Calculations on monoclinic Ca3 Co2 O8 Ti1 (P21) with PBE+U yield a formation energy of -2.69 eV/atom.
With revPBE, we obtain for monoclinic ordered PtGe0.25Si0.75 (Pm) a formation energy of -0.58 eV/atom.
With PBE, we obtain for tetragonal ordered Zr0.25Ti0.75O2 (P-4m2) (at 8 GPa) a volume of 11.9 Å³/atom.
Calculations on Co2Ni2PbGe (P3m1) with TPSS yield a density of states within about 0.2 eV of the Fermi level of 0.903 states/eV per atom.
With PBEsol, we obtain for trigonal ordered In0.5Sc0.5N (P3m1) (on the lattice of InAlN2) a bulk modulus of 247 GPa.
With PBE+D3(BJ), we obtain for trigonal Nb1 S2 Se2 W1 (P3m1) a volume of 19.2 Å³/atom.
Calculations on orthorhombic Ba1 O6 Pb1 Zr2 (Amm2) (-3% biaxial strain in the (100) plane, other dimensions held) with PBEsol yield a mean distance to the nearest neighbour of 2.134 Å, a shortest distance from O to its first shell of neighbours of 1.997 Å and a longest distance from O to its first shell of neighbours of 2.390 Å.
With PET-MAD-S 1.6 (machine-learned potential), we obtain for orthorhombic Pb3 S2 Se1 (Immm) (-1.5% uniaxial strain along [100]) an energy relative to the unstrained cell of 0.985 meV/atom and a uniaxial stress, positive in tension of -0.752 GPa.
Calculations on orthorhombic Au2 Cd3 Ni3 (Pmmm) with PBE yield a lattice constant a of 3.902 Å, a lattice constant b of 4.043 Å, a lattice constant c of 8.130 Å, a density of 11.75 g/cm³, a mean distance to the nearest neighbour of 2.751 Å and a shortest distance from Ni to its first shell of neighbours of 2.722 Å.
Calculations on monoclinic Ge1 Ni3 Pt3 Si5 (Pm) with PBEsol yield a lattice constant a of 4.890 Å, a lattice constant b of 3.340 Å, a lattice constant c of 9.662 Å, a density of 10.25 g/cm³, a mean distance to the nearest neighbour of 2.401 Å and a β of the conventional cell of 90.17 °.
With PBEsol, we obtain for tetragonal ordered Ga2P0.5Sb0.5Bi (I-42m) (+1.5% uniaxial strain along [001]) a lattice constant a of 6.002 Å, a lattice constant c of 12.30 Å, a density of 6.369 g/cm³, a mean distance to the nearest neighbour of 2.514 Å, a shortest distance from P to its first shell of neighbours of 2.402 Å and a longest distance from P to its first shell of neighbours of 2.402 Å.
Calculations on monoclinic S1 Si1 Te3 (Cm) with rev-vdW-DF2 yield a mean distance from the Si site to its first shell of neighbours of 2.727 Å.
Calculations on triclinic ordered Mg2HfSn0.5Si0.5N4 (P1) with SevenNet-0+D3(BJ) (machine-learned potential) yield a volume of 13.0 Å³/atom.
Calculations on C15 SrRh2 with LDA yield a formation energy of -0.25 eV/atom.
Calculations on monoclinic Ni3 Pd2 (C2/m) (no spin) with PBE yield a lattice constant b of 2.684 Å, a lattice constant c of 6.447 Å, a density of 10.15 g/cm³ and a mean distance to the nearest neighbour of 2.535 Å.
When BP (F-43m) is measured, the volume is 11.68 Å³/atom (diffraction). Calculations on hexagonal boron monophosphide (BP) (P63/mmc) with GFN1-xTB (tight binding) (remark: doubtful: it relaxed to a cell whose proportions differ from the given one's by over 8%) yield a volume of 10.7 Å³/atom.
Calculations on rhombohedral C1 Cr1 Hf1 N1 (R3m) (at 5 GPa) with WC yield a magnetic moment of 0.59 μB/atom.
Calculations on rhombohedral ordered Sn0.5Ge0.5S0.25Se0.75 (R-3m) (+2.4% biaxial strain in the (0001) plane) with PBE yield a calculated band gap of 0.00 eV.
With WC, we obtain for MnCoNi6 (P4/mmm) a calculated band gap of 0.00 eV.
Calculations on orthorhombic Si4 Ta1 Ti2 W1 (Pmm2) with PET-OMat-S (machine-learned potential) yield a bulk modulus of 159 GPa.
Calculations on rhombohedral ordered Si0.5Ge0.2Sn0.3 (R3m) (at 3 GPa) with r2SCAN (remark: doubtful) yield a density of states within about 0.2 eV of the Fermi level of 0.115 states/eV per atom.
Experimentally, Nb (Im-3m) has a volume of 18.56 Å³/atom (diffraction). With r2SCAN, we obtain for hexagonal close-packed columbium a volume of 18.6 Å³/atom.
Calculations on an atomically thin sheet of S1 Se1 Ti1 (-1.5% uniaxial strain in its plane, at right angles to a shortest lattice vector) with RPBE yield a density of states within about 0.2 eV of the Fermi level of 0.216 states/eV per atom, an energy relative to the unstrained cell of 2.169 meV/atom and a uniaxial stress, positive in tension of -0.947 N/m.
With PBEsol, we obtain for hexagonal Co1 Nb3 S6 (P6322) (+1.5% biaxial strain in the (0001) plane) a strain normal to the (0001) plane of -0.830 %.
Calculations on monoclinic N8 Si5 Zr1 (Pm) with rev-vdW-DF2 (remark: doubtful: it includes the strain energy of another functional's geometry) yield a formation energy of -1.15 eV/atom.
With PBEsol, we obtain for tetragonal Ca2 O1 S1 (P4/mmm) an elastic Debye temperature of 535.0 K.
With PBE, we obtain for BiCuSeO (P4/nmm) (-1.6% uniaxial strain along [100]) (remark: doubtful) a mean transverse strain of 0.680 %.
Experiment gives Fe (Im-3m) a C12 of 146.5 GPa (α, single crystal, 293 K, ultrasonic), a C44 of 116 GPa (α, 298 K) and an ordered moment of 2.22 μB (bcc, for Fe, polarised neutron diffraction). With LDA, we obtain for Fe (Im-3m) an elastic constant C12 of 195.2 GPa, an elastic constant C44 of 152.9 GPa and a largest spin moment on one atom of 1.945 μB.
Calculations on monoclinic ordered GeS0.5Se0.5 (P21/m) with rev-vdW-DF2 yield a shortest distance from Ge to its first shell of neighbours of 2.448 Å and a longest distance from Ge to its first shell of neighbours of 2.595 Å.
Calculations on tetragonal Ca1 Cl4 Ge1 (P4/nmm) with revTPSS yield a calculated smallest direct gap of 3.359 eV.
With PET-MAD-S 1.6 (machine-learned potential), we obtain for antifluorite dipotassium telluride a shear modulus (Hill average) of 6.94 GPa, a Young's modulus (Hill average) of 17.86 GPa, an elastic constant C11 of 24.46 GPa, an elastic constant C12 of 8.71 GPa and an elastic constant C44 of 6.38 GPa.
With PET-MAD-S 1.6 (machine-learned potential), we obtain for orthorhombic As1 B1 C2 (Pmm2) (remark: without LO-TO splitting) a highest zone-center phonon of 985 cm-1.